Calculations on Hf3SiO8 (Immm) with DFT (PBEsol) yield an a-axis length of 6.168 Å, a unit-cell edge length b of 6.552 Å, a lattice parameter c of 6.617 Å, a density ρ of 8.589 g/cm³, an average distance from each atom to its closest neighbor of 1.906 Å and a shortest Si nearest-neighbour distance of 1.803 Å. With DFT (PBEsol), we obtain for Pt2Co2GeSi3 (Pm) (-1.2% biaxial strain in the (001) plane) an a-axis length of 5.226 Å, a unit-cell edge length b of 3.406 Å, a lattice parameter c of 5.993 Å, a density ρ of 10.35 g/cm³, an average distance from each atom to its closest neighbor of 2.339 Å and a shortest Co nearest-neighbour distance of 2.308 Å. With DFT (PBEsol), we obtain for Ti₂HfCN₂ (#44) (uniaxial [100] strain of -0.5%) an a-axis length of 3.065 Å, a unit-cell edge length b of 4.334 Å, a lattice parameter c of 9.268 Å, a density ρ of 8.476 g/cm³, an average distance from each atom to its closest neighbor of 2.132 Å and a shortest Ti nearest-neighbour distance of 2.107 Å. Calculations on MnGa4 (Im-3m) with DFT (PBE) yield an a-axis length of 5.611 Å, a density ρ of 6.276 g/cm³ and an average distance from each atom to its closest neighbor of 2.430 Å. As measured, it has a = 5.596 Å (cubic PtHg4 type, 300 K, powder X-ray diffraction). With PBE+D3(BJ), we obtain for Ga₄GeSe₈ (#12) an a-axis length of 17.19 Å, a unit-cell edge length b of 3.762 Å, a lattice parameter c of 12.58 Å, a density ρ of 4.982 g/cm³, an average distance from each atom to its closest neighbor of 2.438 Å and an angle β between the conventional lattice vectors a and c of 126.3 degrees. Calculations on GaAl₂PAs₂ (#156) (uniaxial [0001] strain of -0.75%) with DFT (PBE) yield an a-axis length of 4.006 Å, a lattice parameter c of 9.733 Å, a density ρ of 3.738 g/cm³, an average distance from each atom to its closest neighbor of 2.429 Å, a shortest As nearest-neighbour distance of 2.459 Å and a maximum first-shell bond length around arsenic of 2.473 Å. With DFT (PBE), we obtain for BaCaCd₄Sb₄ (#10) an a-axis length of 7.916 Å, a unit-cell edge length b of 4.807 Å, a lattice parameter c of 8.271 Å, a density ρ of 5.878 g/cm³, an average distance from each atom to its closest neighbor of 3.000 Å and an angle β between the conventional lattice vectors a and c of 90.24 degrees. With rev-vdW-DF2, we obtain for Ge₂BiGaTe₅ (#156) an a-axis length of 4.217 Å, a lattice parameter c of 16.93 Å, a density ρ of 6.761 g/cm³ and an average distance from each atom to its closest neighbor of 2.941 Å.